{"compound": "YC2", "space_group": "Immm", "system": "Ti substituting for Y, under +1% of biaxial strain in the (100) plane, 1 in 8", "method": "DFT (PBE)", "a-axis lattice constant [angstrom]": 3.580, "length of lattice vector b [angstrom]": 3.714, "lattice parameter c [angstrom]": 6.253, "⟨d⟩ from the doped site to its 10 NNs [angstrom]": 2.516, "volume change per atom [%]": -2.059}
{"compound": "N4 Pb1 Si2", "space_group": "I-42d, #122", "system": "substitutional antimony impurity at the lead site (Sb_Pb), 1 out of 4", "method": "DFT (PBE)", "a-axis lattice constant [angstrom]": 6.919, "lattice parameter c [angstrom]": 7.027, "⟨d⟩ from the doped site to its 4 NNs [angstrom]": 2.011, "volume change per atom [%]": -0.269}
{"compound": "Li2Pt3B", "space_group": "P4332", "experiment": "a = 6.755 Å (diffraction)", "method": "DFT (PBEsol)", "a-axis lattice constant [angstrom]": 6.756, "ρ [g/cm^3]": 13.14, "mean nearest-neighbour distance [angstrom]": 2.290, "smallest interatomic separation [angstrom]": 2.148}
{"compound": "Mg1 N2 Ti1", "space_group": "Pnma, #62", "system": "substitutional sulfur impurity at the nitrogen site (S_N) (next to 2 Mg and 3 Ti), 1 out of 16", "method": "r2SCAN meta-GGA", "a-axis lattice constant [angstrom]": 6.107, "length of lattice vector b [angstrom]": 4.339, "lattice parameter c [angstrom]": 7.168, "⟨d⟩ from the doped site to its 5 NNs [angstrom]": 2.326, "volume change per atom [%]": 3.754}